Simulation summary

Crystal & Space group & Case & experiment & Functional & Remark & Result \\
\hline
aluminum tantalum carbide (AlTaC2) & P3m1, No. 156 & - & - & PET-OMat-S (machine-learned potential) & - & ΔE_f 0.0 eV per atom \\
TiSiO4 & F-43m & at 6 GPa & - & PBEsol & doubtful & electron band mass 3.28 m_e \\
cesium lithium telluride (Cs2LiTe3) & Cmcm, No. 63 & - & - & r2SCAN & doubtful & density of states N(E) averaged over approximately E_F ± 0.4 eV 0.391 states/eV per atom \\
CsLiWO4 & I-4 & - & - & PBE & without LO-TO splitting & ω_max(Γ) 937 cm⁻¹ \\
lead tin titanium oxide (Pb2SnTiO6) & Pmm2, No. 25 & +6.75% [100]/[010] shear strain & - & r2SCAN & - & electron band mass 0.79 m_e \\
C15 MgCu2 & - & -1.5% (111) biaxial strain & unstrained MgCu2 (Fd-3m): band gap = 0 eV (a metal, no gap) & PBEsol & - & calculated band gap 0.0 eV \\
yttrium tantalum oxide (YTaO4) & P-4m2, No. 115 & - & YTaO4 (P2/c): volume = 12.22 Å³/atom (diffraction) & PBEsol & doubtful & atomic volume 11 A^3/atom \\
Ti4In2CN & P-3m1, No. 164 & - & - & LDA & doubtful: it includes the strain energy of another functional's geometry & ΔE_f -1.1 eV per atom \\
ZrSiC2 & P3m1, No. 156 & - & - & PBEsol & - & ρ_calc 4.522 g/cm3; mean NN distance 1.981 Å; unit cell dimension a 3.295 Å; c lattice constant 16.79 Å; average Zr-site bond length (4 nearest neighbors) 2.138 Å \\
SnPbGe3SiN8 & Pm & - & - & HSE06@PBE & - & calculated band gap 1.7 eV \\
cubic double perovskite Ba2NaOsO6 & - & - & - & r2SCAN & - & density of states N(E) averaged over approximately E_F ± 0.2 eV 0.413 states/eV per atom; degree of spin polarisation around E_F 92.40 %; highest spin magnetic moment among all atomic sites 0.439 μB \\
cesium gold indium iodide (Cs2AuInI6) & P4/mmm, No. 123 & - & - & PET-OMAD-S (machine-learned potential) & without LO-TO splitting & ω_max(Γ) 146 cm⁻¹ \\
ordered PbZr0.5Ti0.5O3 & Amm2, No. 38 & -0.75% (001) biaxial strain & - & PBE & - & unit cell dimension a 3.983 Å; b 7.946 Å; ρ_calc 7.393 g/cm3; mean NN distance 2.031 Å; minimum first-shell distance around Pb 2.449 Å; maximum distance from Pb to its first-shell neighbors 3.018 Å \\
ordered ZrSe1.5Te0.5 & - & sheet, same cell size and shape as W2Se3Te & - & PBE & doubtful & E_vac − E_F 4.8 eV \\
niobium oxide (Nb2O5) & Cmmm, No. 65 & - & Nb2O5 (orthorhombic T-phase, Pbam): band gap = 3.42 eV (powder, UV-vis spectroscopy) & PBEsol & - & calculated minimum vertical band gap 2.190 eV \\
magnesium manganese fluoride (MgMnF4) & Cmmm, No. 65 & [010] axis strained uniaxially by +1% & - & PBE & - & unit cell dimension a 6.849 Å; b 6.934 Å; c lattice constant 3.195 Å; ρ_calc 3.397 g/cm3; mean NN distance 2.046 Å; minimum first-shell distance around Mg 2.010 Å \\